Calculated properties

Crystal	Symmetry	System	Functional	Remark	Result	experimental value
HfPd8	I4/mmm	-	r2SCAN	-	energy of formation -0.5 eV per atom	-
Ru3CuAl6	P3m1	-	PBEsol	-	volume 15 Å³ per atom	-
In4Pd6SnPb	C2/m	-	PET-OMat-S (machine-learned potential)	-	lowest optical phonon at the zone centre (negative if imaginary) 22.33 cm⁻¹	-
Ru7Co	Fm-3m	+1.6% biaxial strain in the (001) plane	r2SCAN	-	density 11.87 g/cm³; mean distance to the nearest neighbour 2.654 Å; shortest distance from Ru to its first shell of neighbours 2.654 Å; longest distance from Ru to its first shell of neighbours 2.693 Å; strain normal to the (001) plane -1.363 %	-
VCo5Al2	R-3m	-	PBEsol	doubtful	density 7.412 g/cm³; mean distance to the nearest neighbour 2.423 Å; lattice constant a 3.985 Å; lattice constant c 19.52 Å; mean distance from the Co site to its 8 nearest neighbours 2.444 Å	-
Pb3MgSe4	R-3m	+1.5% uniaxial strain along [1-100], other dimensions held	r2SCAN	-	hole mass (harmonic mean over directions) 0.182 m_e; energy relative to the unstrained cell 1.492 meV/atom; uniaxial stress, positive in tension 1.199 GPa	-
AlB3N2P2	Pmm2	-	r2SCAN	-	volume 12 Å³ per atom	-
Sr6ZnAl	Fmmm	-	PBEsol	-	volume 40 Å³ per atom	-
Sr4CaS5	I4/mmm	-	WC	-	elastic Debye temperature 357.2 K	-
AgIr2Cu21	P2/m	-	r2SCAN	-	lattice constant a 4.406 Å; lattice constant b 10.34 Å; lattice constant c 6.325 Å; density 10.54 g/cm³; mean distance to the nearest neighbour 2.516 Å; β of the conventional cell 92.48 °	-
LaHfNO2	Pmma	at 5 GPa	r2SCAN	-	calculated band gap 1.7 eV	LaHfNO2 (Pnma) at ambient pressure: band gap 3.35 eV
C2H12F6N6Ti	C2/m	+1.2% equibiaxial strain in (001)	rVV10	-	volume 10 Å³ per atom	-
WAl5	R32	-2% equibiaxial strain in (10-10)	PET-OMAD-S (machine-learned potential)	-	volume 15 Å³ per atom	-
Ti2ZnN MAX phase	-	-	r2SCAN	-	volume 13 Å³ per atom	-
SnPtSe4	Imma	-	PET-OMat-S (machine-learned potential)	-	bulk modulus 35 GPa	-
RaCrS2	P4/nmm	spin polarization neglected	v2-sregTM	-	density of states within about 0.4 eV of the Fermi level 1.537 states/eV per atom	-